Simulation summary

crystal & space group & case & experiment & method & remark & theoretical minimum direct band gap [eV] \\
\hline
potassium lanthanum telluride KLaTe$_2$ & R$\bar{3}$m, No. 166 & - & - & PBEsol+D3 & - & 2.017 \\
ordered Cd$_{0.5}$Zn$_{0.5}$S & P3m1, No. 156 & +3% biaxial strain in the (10-10) plane, other dimensions held & - & HSE06@PBE & - & 2.068 \\
tantalum niobium vanadium oxide TaNbV$_2$O$_{10}$ & Pm, No. 6 & - & - & PBEsol & - & 1.886 \\
Mg$_2$SnGeO$_6$ & R3, No. 146 & +2% biaxial strain in the (11-20) plane, other dimensions held & - & PBEsol & - & 2.052 \\
Cd$_2$Zn$_3$S$_3$Se$_2$ & R3m, No. 160 & on the lattice of Mg2Zn3S3Se2 & - & r²SCAN & - & 1.484 \\
Al2 Ga1 In1 O6 & R3 & - & - & PBEsol & - & 3.079 \\
moganite (SiO$_2$) & C2/c, No. 15 & - & SiO2 (P42/mnm): optical gap 8.75 eV (single crystal, 290 K, optical absorption threshold) & HSE06@PBE & - & 7.973 \\
strontium oxide SrO & P4/nmm, No. 129 & - & SrO (Fm-3m): smallest direct gap 5.79 eV (at X, at an unstated temperature, by optical measurements, on a single crystal) & r2SCAN+rVV10 & - & 4.199 \\
ordered GaAs$_{0.5}$P$_{0.5}$ & Cm, No. 8 & +2% uniaxial strain along [001], other dimensions held & GaAs0.5P0.5 (alloy, F-43m): smallest direct gap 2.04 eV (polycrystal, 1e+17 carriers per cm³, 300 K, electroreflectance) & revPBE+D3 & - & 1.073 \\
3C-SiC & F-43m & +1.5% biaxial strain in the (001) plane, other dimensions held & unstrained SiC (3C, F-43m): smallest direct gap 6.0 eV (298 K) & GW (G0W0 from LDA) & - & 5.627 \\
Na$_5$YSe$_2$S$_2$ & P2$_1$, No. 4 & - & - & r²SCAN & - & 3.351 \\
Li6O2ClI & P4/mmm & - & - & GW (G0W0 from PBE) & - & 6.086 \\
cadmium telluride CdTe & - & +1% uniaxial strain along [001] & unstrained CdTe (β, F-43m): band gap 1.44 eV (300 K) & GW (G0W0 from PBE) & - & 1.244 \\
SbInSe2Te & R3m & - & - & optB88-vdW & doubtful: the gap is so narrow that the bands may be crossed or inverted & 0.292 \\
BaCaF4 & P4/mmm & on the lattice of BaSrF4 & - & PBE+SOC & - & 6.143 \\
PbCdSSe & P6$_3$mc, No. 186 & -0.75% uniaxial strain along [0001] & - & HSE06 & - & 1.942 \\
zinc-blende ZnO & - & - & band gap 3.27 eV (zinc blende) & B3LYP & - & 2.654 \\
omeiite (OsAs$_2$) & - & - & - & GW (G0W0 from PBE) & - & 1.258 \\
B$_2$NP & Amm2, No. 38 & at 1 GPa & - & r2SCAN+D4 & - & 1.350 \\
AlBN$_2$ & Pmma, No. 51 & - & - & LDA & - & 2.796 \\
cesium copper iodide CsCu$_2$I$_3$ & Cmcm, No. 63 & - & - & HSEsol & - & 3.334 \\
RbCdGeAs$_2$ & P$\bar{1}$, No. 2 & -1.2% uniaxial strain along [100] & - & HSE06@PBE & - & 1.322 \\
lithium arsenide Li$_3$As & P6/mmm, No. 191 & - & - & HSE06 & - & 1.881 \\
Hf3N2O3 & Cmc21 & - & - & AM05 & - & 3.324 \\
cotunnite HfO2 & Pnma & -1.5% biaxial strain in the (100) plane & unstrained HfO2 (phase not stated): smallest direct gap 5.9 eV & PBE & - & 3.204 \\
calcium zinc bismuth fluoride CaZnBiF & P4/nmm, No. 129 & - & - & HSEsol & - & 0.827 \\
rutile GeO2 & P42/mnm & - & band gap 4.68 eV (rutile) & LDA & - & 1.980 \\
lithium chloride LiCl & Fm$\bar{3}$m, No. 225 & on the lattice of LiBr & unstrained LiCl (NaCl structure, Fm-3m): band gap 9.4 eV & GW (G0W0 from PBE) & - & 8.146 \\
Al3P2As & P3m1 & - & - & r²SCAN & - & 2.891 \\
Na$_2$MgC$_2$O$_6$ & R$\bar{3}$, No. 148 & - & - & PBEsol & - & 4.489 \\
GaB$_3$N$_2$P$_2$ & Pmm2, No. 25 & at 2 GPa & - & HSE06 & - & 1.957 \\
InGa2AlO6 & Cm & -1% biaxial strain in the (010) plane & - & PBE & - & 2.238 \\